According to GGA-PBEsol, rhombohedral PtIrCu$_{2}$ [R3m, No. 160] has a volume of 13.1 Å³/atom. At the MACE-MPA-0 (machine-learned potential) level, cubic ordered BaZr$_{0.5}$Ti$_{0.5}$O$_{3}$ [Fm$\bar{3}$m, No. 225] shows a volume of 14.2 Å³/atom. According to rigid-ion Morse (force field), cubic Sc$_{2}$O$_{3}$ [Ia$\bar{3}$, No. 206] has a volume of 12.0 Å³/atom. As measured, it has a volume of 11.92 Å³/atom (diffraction). According to GGA-PBE, ScPb2BiO6 [Imm2] has a volume of 15.1 Å³/atom. At the r²SCAN level, rock-salt LuBi [Fm-3m] (+0.8% uniaxial strain along [111]) shows a volume of 29.9 Å³/atom. At the RPBE level, In2Te5 [I4/m] shows a volume of 41.5 Å³/atom. Measurements on In2Te5 (C2/c) find a volume of 35.19 Å³/atom (diffraction). At the rev-vdW-DF2 level, orthorhombic ReMo₃S₈ [#44] (biaxially strained by +1% in the (010) plane) shows a volume of 18.0 Å³/atom. According to GGA-PBE, trigonal Ta$_{6}$CN$_{2}$ [P312, No. 149] (+0.8% biaxial strain in the (10-10) plane) has a volume of 13.8 Å³/atom. At the GGA-PBEsol level, rhombohedral SnPb$_{3}$Te$_{4}$ [R3m, No. 160] shows a volume of 32.9 Å³/atom. At the PET-MAD-S 1.6 (machine-learned potential) level, Al2Ga2P3As [Pm] (at 1 GPa) shows a volume of 20.8 Å³/atom. According to GFN1-xTB (tight binding), trigonal ordered Sn$_{0.2}$Si$_{0.8}$C [P3m1, No. 156] has a volume of 11.6 Å³/atom. According to SevenNet-l3i5+D3(BJ) (machine-learned potential), AlInGa2S6 [R3] (-1.5% uniaxial strain along [11-20]) has a volume of 18.9 Å³/atom.